PET-OMat-S (machine-learned potential) predicts that PbHgSeTe [R3m] has a lowest optical-branch frequency at the BZ center (negative for an imaginary mode) of 15.69 cm^-1.
GGA-PBE gives Ti2CrCN2 [P-3m1] a net magnetization of 0.4 μB per atom.
PET-MAD-S 1.6 (machine-learned potential) predicts that Al2NP [R3m] (+2% uniaxial strain along [1-100], other dimensions held) (remark: without LO-TO splitting) has a highest-frequency Γ mode without LO–TO splitting of 667 cm^-1.
r²SCAN gives cubic SrNbO<sub>3</sub> ([110] axis strained by -1.5%, remaining dimensions unchanged) an E<sub>strained</sub> − E<sub>unstrained</sub> of 2.742 meV atom⁻¹ and a uniaxial tensile stress (negative in compression) of -4.594 GPa.
WC predicts that KNi<sub>2</sub>PBr [I4mm] (under 3 GPa pressure) has an average volume per atom of 18 A^3/atom.
Tersoff (force field) gives GeSi3 [P-4m2] (-3% biaxial strain in the (100) plane) an E<sub>strained</sub> − E<sub>unstrained</sub> of 23.77 meV atom⁻¹ and a ⟨σ<sub>∥</sub>⟩ (tension positive) of -6.386 GPa.
r2SCAN+D3(BJ) gives ordered In0.25Ga0.25Al0.5N [P-42m] ([110], [001] shear strain component = +2.25%) a static ε<sub>r</sub> of 9.
SevenNet-0 (machine-learned potential) gives Ba<sub>3</sub>O<sub>2</sub>S [I4/mmm] (remark: without LO-TO splitting) a highest-frequency Γ mode without LO–TO splitting of 272 cm^-1.
rVV10 predicts that MoReS<sub>4</sub> [P-6m2] has a calculated band-gap energy of 0.0 eV.
AM05 predicts that rhombohedral perovskite potassium niobate has a calculated minimum direct band gap of 3.330 eV.
Stillinger-Weber (force field) gives CdHgSTe [R3m] ((0001)-plane biaxial strain: +1.5%) an E<sub>strained</sub> − E<sub>unstrained</sub> of 3.756 meV atom⁻¹ and a ⟨σ<sub>∥</sub>⟩ (tension positive) of 1.385 GPa.
HSE gives a sheet of Sn2S3Se (+1.5% uniaxial strain along a shortest lattice vector) a calculated band-gap energy of 1.8 eV.
GFN1-xTB (tight binding) predicts that Al<sub>5</sub>PAs<sub>4</sub> [Cm] has a bulk modulus of 68 GPa.
LDA gives LiAlSe2 [R-3m] a bulk modulus of 58 GPa.
SevenNet-0 (machine-learned potential) gives FeCoF<sub>4</sub> [Cmmm] ([010] axis strained by -2.4%, remaining dimensions unchanged) (remark: without LO-TO splitting) a highest-frequency Γ mode without LO–TO splitting of 457 cm^-1.
GGA-PBE gives PtCd<sub>2</sub> [Fm-3m] a crystal density of 10.45 g cm⁻³, a mean nearest-neighbor separation of 2.788 Å, a cell length a of 6.439 Å and an average distance from the Cd site to its 4 nearest neighbors of 2.788 Å.
MACE-MPA-0 (machine-learned potential) predicts that Hf<sub>3</sub>ZrO<sub>8</sub> [P1] has a modulus of rigidity (Hill average) of 100.3 GPa, a Young's modulus E in the Hill approximation of 258.1 GPa, a ν<sub>H</sub> of 0.287, an isotropic aggregate V<sub>P</sub> of 6.054 km/s, a polycrystalline shear wave velocity of 3.308 km/s and a θ<sub>D</sub> from elastic constants of 488.1 K.
GGA-PBE gives Li<sub>3</sub>In [Fm-3m] (+1.5% [110] uniaxial strain) a mean density of states in a window of roughly ±0.2 eV centred on E<sub>F</sub> of 0.403 states/eV per atom, a mean magnitude of the group velocity on the Fermi surface of 8.432 10⁵ m/s, an E<sub>strained</sub> − E<sub>unstrained</sub> of 0.360 meV atom⁻¹ and a uniaxial tensile stress (negative in compression) of 0.557 GPa.
GGA-PBEsol predicts that SrAl<sub>2</sub>HfO<sub>6</sub> [R32] (at the lattice parameters of BaAl<sub>2</sub>HfO<sub>6</sub>) has a calculated band-gap energy of 3.5 eV.
As measured, AlN (F-43m) has a smallest direct gap of 5.93 eV (film, spectroscopic ellipsometry). r²SCAN predicts that zinc-blende aluminum nitride (under 3 GPa pressure) has a calculated minimum direct band gap of 5.027 eV.
revPBE predicts that a 2D form of CrCoSeTe (remark: doubtful) has a net magnetization of 0.3 μB per atom.
GGA-PBEsol gives InGaAlN<sub>3</sub> [Imm2] a conduction-band effective mass of 0.15 m_e.
GGA-PBE predicts that Mg<sub>2</sub>SSe [P-4m2] ((001)-plane biaxial strain: -1%) has a ⟨σ<sub>∥</sub>⟩ (tension positive) of -0.516 GPa.
GGA-PBE predicts that In<sub>4</sub>Sb<sub>3</sub>P [P-43m] has an average volume per atom of 34 A^3/atom.